Q: What does AFQMC give for CsRbHOF [Cm]?
A: The cohesive energy is 3.463 eV per atom.

Task: estimate the DFT-PBEsol result for w-BN [#186].
Answer: lowest q = 0 optical phonon frequency ν_opt (minus sign if imaginary) 468.0 cm^-1, mean κ_lat (T = 300 K) 713.9 W m-1 K-1, phonon thermal conductivity perpendicular to the c-axis at 300 K 732.6 W m-1 K-1, lattice thermal conductivity κ_L along c at 300 K 676.5 W m-1 K-1 and orientation-averaged phonon thermal conductivity at 300 K for isotopically pure material 1329 W m-1 K-1
In experiments on BN (P63/mmc), the thermal conductivity is 390 W/(m K) (polycrystal, in the basal plane, 295 K, steady state) and the thermal conductivity is 4.8 W/(m K) (along c, 295 K, time-domain thermoreflectance). In experiments on BN (zinc blende, F-43m), the thermal conductivity is 7.4 W/(cm K) (300 K, highest experimentally achieved).